r2SCAN+rVV10 gives Na₂BaSnS₄ (I-42m) a volume per atom of 26 Å³ per atom.
PBEsol+DMFT at 600 K, paramagnetic predicts that KLaTcO₄ (P4/nmm) (double counting: following, kelvin: 600) has a calculated energy gap of the paramagnetic state from dynamical mean-field theory of 0.8 eV, a largest long-lived local moment along one axis in paramagnetic DMFT of 2.5 Bohr magnetons and a maximum instantaneous local moment along a single axis (DMFT) of 2.78 Bohr magnetons.
r2SCAN+U predicts that Cs₂RbCoF₆ (Fm-3m) (species: H2O) has an energy release (−ΔE) on reactive uptake of H₂O of 0.64 eV per molecule and a relative mass taken up as H₂O in the first step of 0.0 %.
DFT (r2SCAN) gives MnIrGe (P6₃/mmc) a net magnetic moment μ of 0.0 μB/atom.
r2SCAN+rVV10 predicts that LaPtTe (Pnma) has a calculated Eg of 0.0 eV.
hybrid DFT (HSE06) gives K₂NiAs₂ (Cmcm) a calculated direct band gap of 1.40 eV.
DFT (r2SCAN) gives rock-salt CuBr a calculated Eg of 0.6 eV. Experimentally, CuBr (zinc blende, F-43m) has a band gap of 2.91 eV (300 K).
PBEsol against the same mixture predicts that MoBe₂₂ (Fd-3m) (compare: mixture) has a formation energy with respect to competing phases (PBEsol) of 22 meV per atom.
r2SCAN+U predicts that TiICl2 (C2/m) has a calculated Eg of 1.7 eV.
PBEsol, harmonic predicts that HfCoH₆ (F-43m) has a lowest non-acoustic phonon frequency at Γ using the PBEsol functional (negative values denote imaginary modes) of 204 cm^-1, a highest zone-centre vibrational frequency in PBEsol neglecting LO–TO splitting of 1749 cm^-1, a lowest phonon frequency at cell-doubling q-points (PBEsol, negative if imaginary) of 79 cm^-1, a PBEsol minimum phonon frequency ω_min (negative if imaginary, otherwise set to 0) of 0 cm^-1, a maximum phonon frequency (PBEsol) of 1749 cm^-1 and a PBEsol mean phonon frequency ⟨ω⟩ of 876 cm^-1.
r2SCAN+rVV10 gives PbMg2Se3 (P-3m1) a volume per atom of 23 Å³ per atom.
DFT (r2SCAN) predicts that CeAuSb2 (P4/nmm) has a max. atomic moment of 0.86 Bohr magnetons. As measured, it has an ordered moment of 1.8 μB (single crystal, for Ce, 2 K, neutron diffraction).
DFT (r2SCAN) predicts that Li₄Ga₃H₁₂(BH₄) (P2) has a volume per atom of 12 Å³ per atom.
hybrid DFT (HSE06) predicts that Mn2OSe (P-4m2) has a max. atomic moment of 3.98 Bohr magnetons, a saturation magnetization of 0.00 T and an energy of the lowest non-ferromagnetic order relative to the ferromagnetic state of -216 meV per magnetic atom.
r2SCAN+rVV10 predicts that NiSiSe (Pca21) has an enthalpy of formation of -0.3 eV per atom.
r2SCAN+U gives CuFeF₆ (P2₁/c) a net magnetic moment μ of 0.4 μB/atom.
DFT-PBE predicts that Sb2O3 (Pnma) has an enthalpy of formation of -1.2 eV per atom. When Sb2O3 (phase not stated) is measured, the formation enthalpy is -699.2 kJ/mol (298 K).
DFT (r2SCAN) predicts that La2Rh3Si5 (Ibam) has a volume per atom of 18 Å³ per atom.
DFT-PBE predicts that CaMgAg (Pnma) has a crystal density of 3.78 g cm⁻³, an energy above the lowest-energy combination of other phases of -49 meV per atom, a cohesion energy of 2.28 eV per atom and a total DOS at the Fermi energy of 0.54 per eV per atom.
r2SCAN+U predicts that Mn₂O₃ (C2/c) has an enthalpy of formation of -2.0 eV per atom. In the lab, Mn2O3 (bixbyite, Ia-3) shows a formation enthalpy of -959 kJ/mol, or -1.988 eV/atom (298 K).
a learned potential (on structures that it relaxed and DFT didn't) gives Na₂ZrGeSe₄ (P2/m) (ion: Na, by: vacancy, directions: 1) a Na vacancy migration barrier from a machine-learned potential of 0.69 eV.
DD-r2SCANH with spin-orbit coupling gives BaPtF₆ (R-3) a DD-r2SCANH minimum direct gap minus fundamental gap of 0.11 eV.
hybrid DFT (HSE06) predicts that AgInS₂ (R-3m) has a calculated direct band gap of 1.04 eV, a crystal density of 5.93 g cm⁻³ and an energy above the lowest-energy combination of other phases of 92 meV per atom. Experiment gives AgInS2 (chalcopyrite, I-42d) a density of 4.97 g/cm³. Experiment gives AgInS2 (I-42d) a band gap of 1.87 eV (300 K).
r2SCAN+U predicts that MnFeNbO₆ (Pna2₁) has an enthalpy of formation of -2.2 eV per atom.
DFT (r2SCAN) predicts that Cs₂Nb₃Tc₃S₆ (Pm) has a crystal density of 4.97 g cm⁻³ and a cohesion energy of 5.18 eV per atom.
r2SCAN+rVV10 gives RhBiPo (P2₁3) a crystal density of 11.72 g cm⁻³, an energy above the lowest-energy combination of other phases of -27 meV per atom, a cohesion energy of 3.88 eV per atom and a total DOS at the Fermi energy of 0.08 per eV per atom.
DFT (r2SCAN) gives Cs2B6H6 (Fm-3m) a net magnetic moment μ of 0.0 μB/atom.
DFT (r2SCAN) predicts that InAlSiS4 (P-42c) has a volume per atom of 25 Å³ per atom.
DFT (r2SCAN) predicts that MnO (F-43m) has a calculated Eg of 0.6 eV. When MnO (Fm-3m) is measured, the band gap is 3.7 eV.
r2SCAN+rVV10 predicts that cubic RuTe₂ has a crystal density of 8.96 g cm⁻³, an energy above the lowest-energy combination of other phases of -411 meV per atom and a cohesion energy of 4.31 eV per atom. When it is measured, the density is 9.066 g/cm³ (pyrite).
DFT (r2SCAN) gives Ba4SnTeS4 (Pmn21) a volume per atom of 33 Å³ per atom.
DFT (r2SCAN) predicts that Pd₂AgSn₆ (Immm) has a shear modulus of 16 GPa and an E-modulus of 45 GPa.